DFT results

| formula | space group | case | theory | remark | volume [Å³/atom] | lab value |
|---|---|---|---|---|---|---|
| Mn3Ir2Al3 | P-6m2 | -2% uniaxial strain along [0001] | SevenNet-0 (machine-learned potential) | - | 15 | - |
| NbTa3Si4 | Pmm2 | - | PBE | - | 16 | - |
| ordered ZnSe<sub>0.5</sub>Te<sub>0.5</sub> | R3m, #160 | - | Stillinger-Weber (force field) | - | 26 | - |
| Pt<sub>2</sub>Ni<sub>6</sub>GeSi<sub>7</sub> | Pm, #6 | at 5 GPa | PET-OMAD-S (machine-learned potential) | - | 12 | - |
| YAl<sub>3</sub>B<sub>2</sub>N<sub>6</sub> | P3m1, #156 | - | PBE | doubtful: it relaxed to a cell whose proportions differ from the given one's by over 8% | 12 | - |
| Zn<sub>4</sub>S<sub>2</sub>SeTe | P3m1, #156 | - | PBEsol | - | 22 | - |
| In<sub>2</sub>GeSiO<sub>7</sub> | Cm, #8 | - | r²SCAN | - | 13 | - |
| Sr<sub>2</sub>HfGeO<sub>6</sub> | Fm-3m, #225 | - | r²SCAN | - | 12 | - |
| HfGeSi<sub>4</sub>N<sub>8</sub> | I-4, #82 | -4.5% biaxial strain in the (001) plane | PET-MAD-S 1.6 (machine-learned potential) | - | 10 | - |
| Pd<sub>2</sub>Ge | P6<sub>3</sub>/mmc, #194 | - | PBEsol | - | 15 | - |
| full-Heusler LiIrGa<sub>2</sub> | - | -1.5% biaxial strain in the (001) plane | BLYP | - | 15 | unstrained LiIrGa2 (Fm-3m): volume = 13.53 Å³/atom (diffraction) |
| In<sub>6</sub>P<sub>3</sub>As<sub>2</sub>Sb | P-4m2, #115 | - | PET-OMAD-S (machine-learned potential) | - | 28 | - |
| NaLiCr<sub>2</sub>F<sub>8</sub> | Immm, #71 | +1.6% biaxial strain in the (100) plane | MACE-MPA-0 (machine-learned potential) | - | 13 | - |
| MgZnSc4O8 | F-43m | +2.4% uniaxial strain along [001] | rigid-ion Morse (force field) | - | 12 | - |
| K<sub>6</sub>ZnS<sub>4</sub> | P6<sub>3</sub>mc, #186 | - | PET-OMAD-S (machine-learned potential) | - | 28 | - |
| fcc metallic silver | - | - | GFN1-xTB (tight binding) | - | 19 | volume = 17.06 Å³/atom (diffraction) |
| HfSiSe<sub>4</sub> | P-4m2, #115 | - | SevenNet-0 (machine-learned potential) | - | 23 | - |
| HfMoN<sub>2</sub> | P-3m1, #164 | -4.5% biaxial strain in the (0001) plane | PET-OMat-S (machine-learned potential) | - | 10 | - |
| InGaAlP3 | Cm | at 4 GPa | GFN1-xTB (tight binding) | - | 22 | - |
| 2H-carborundum | - | +2% biaxial strain in the (0001) plane | PET-OMAD-S (machine-learned potential) | - | 11 | unstrained SiC (P63mc): volume = 10.34 Å³/atom (diffraction) |
| Bi<sub>4</sub>O<sub>4</sub>Cl<sub>3</sub>Br | Amm2, #38 | +1.5% biaxial strain in the (001) plane | SevenNet-0+D3(BJ) (machine-learned potential) | - | 19 | - |
| FePd (iron palladium) | R-3m, #166 | - | LDA | - | 13 | - |
| TaNbMoP<sub>3</sub> | R3, #146 | - | SevenNet-0 (machine-learned potential) | - | 16 | - |
| trigonal barium silicide | P-3m1, #164 | - | RPBE | - | 27 | volume = 25.20 Å³/atom (diffraction) |
| PF<sub>5</sub> (pentafluorophosphorane) | P6<sub>3</sub>/mmc, #194 | - | r2SCAN+D3(BJ) | doubtful | 12 | - |
| theta-tantalum(III) nitride | P-6m2, #187 | +1% biaxial strain in the (0001) plane | PBEsol | - | 11 | unstrained TaN (P-6m2): volume = 10.78 Å³/atom (diffraction) |
| HfSeTe | P6<sub>3</sub>mc, #186 | - | PBE+D3(BJ) | - | 27 | - |
| zincblende zinc monosulfide | - | at 3 GPa | SevenNet-l3i5 (machine-learned potential) | - | 19 | ZnS (F-43m) at ambient pressure: volume = 19.78 Å³/atom (diffraction) |
| ordered SnS<sub>0.5</sub>Se<sub>0.5</sub> | Pmm2, #25 | - | CHGNet 0.3.0 (machine-learned potential) | - | 27 | - |
| delta-titanium(III) nitride | - | +1% biaxial strain in the (110) plane | GFN1-xTB (tight binding) | - | 9 | unstrained TiN (Fm-3m): volume = 9.51 Å³/atom (diffraction) |
| In<sub>2</sub>CS | P3m1, #156 | - | PET-OMat-S (machine-learned potential) | - | 21 | - |
| YGaN<sub>2</sub> | P4/mmm, #123 | - | LAK | - | 13 | - |